crystal, symmetry, case, functional, remark, result, expt.
rhombohedral In₂Au₂Ni₃, R3̄m, "(0001)-oriented surface, 13.3 Å film", r²SCAN, -, "near-Fermi-level density of states (DOS, window half-width ≈ 0.2 eV) 0.522 states/eV per atom", -
tetragonal Zn₂IrTa, I4̄m2, "(100)-oriented surface, 8.3 Å film", vdW-DF-C09, -, calculated band gap Eg 0.00 eV, -
As2Sb2Te2Se, P21/m, -, LDA, doubtful: it includes the strain energy of another functional's geometry, formation energy -0.03 eV/atom, -
Ca3SnGe5P6, Cm, -, HSE, doubtful: it includes the strain energy of another functional's geometry, formation energy -0.44 eV/atom, -
2H-CuYO₂, -, "tungsten substituting for copper, 1 in 8", HLE17, -, total spin moment per cell 1.017 Bohr magnetons; largest single-site spin moment (m_max) 0.874 Bohr magnetons, -
orthorhombic Cu₂MgO₃, Pmmn, -, GGA-PBEsol, -, unit-cell edge length a 4.018 Å; length of lattice vector b 9.332 Å; unit-cell edge length c 3.188 Å, "a = 4, b = 9.35, c = 3.19 Å (diffraction, on the paper's own axes)"
tetragonal Ni₂LaGeSb, P4/nmm, "(110)-oriented surface, 6.4 Å film", r²SCAN, -, surface energy 1.26 J m⁻², -
rhombohedral Al₂Au₄ScCa, R3̄m, "neutral gold vacancy defect (10-fold site), 32-atom cell, from the pure elements", rev-vdW-DF2, doubtful: it includes the strain energy of another functional's geometry, formation energy 0.95 eV, -
triclinic Ba₉K₉Sb₈Te, P1, middle pair, PET-OMAD-S (machine-learned potential), -, pair binding energy (negative = bound) 0.166 eV, -
rhombohedral Sn₄AuPt₂, R3̄m, "(0001)-oriented surface, 9.2 Å film", r²SCAN, -, WF 4.08 eV, -
orthorhombic Ga₂InBP₄, Amm2, -, r²SCAN, -, calculated band gap Eg 0.66 eV, -
rhombohedral TaTi₇C₄, R3m, "neutral carbon vacancy defect (next to 6 Ti), 24-atom cell", r²SCAN, -, "near-Fermi-level density of states (DOS, window half-width ≈ 0.4 eV) 0.684 states/eV per atom", -
teepleite (Na₂H₄BO₄Cl), -, "bromine substituting for chlorine, 1 in 4", r2SCAN-L, doubtful: it includes the strain energy of another functional's geometry, substitution energy E_sub 0.53 eV, -
monoclinic GaZr₄Ge₇, C2, -, r²SCAN, -, "near-Fermi-level density of states (DOS, window half-width ≈ 0.4 eV) 0.226 states/eV per atom", -
SrPd2In, P63/mmc, "(10-10) surface, 11.9 Å film", LDA (VWN), doubtful: it includes the strain energy of another functional's geometry, surface energy 1.27 J m⁻², -
Ge4Si3, Imm2, "P substituting for Si (site 6 of 6), 1 in 12", LDA, doubtful: it includes the strain energy of another functional's geometry, substitution energy E_sub 0.46 eV, -